{"formula": "TeSe2", "sg": "C2", "case": "at 4 GPa", "xc": "rev-vdW-DF2", "V/N [Å3/atom]": 24.8}
{"formula": "BaPt3Ge2", "sg": "P6/mmm, No. 191", "xc": "DFT (PBEsol)", "V/N [Å3/atom]": 19.2}
{"formula": "antimony selenoiodide", "sg": "P3m1, No. 156", "xc": "rev-vdW-DF2", "V/N [Å3/atom]": 32.7, "lab value": "SbSeI (Pnma): volume 31.15 Å³/atom (diffraction)"}
{"formula": "Y2LuF3Br6", "sg": "C2/m, No. 12", "xc": "SCAN+rVV10", "V/N [Å3/atom]": 27.7}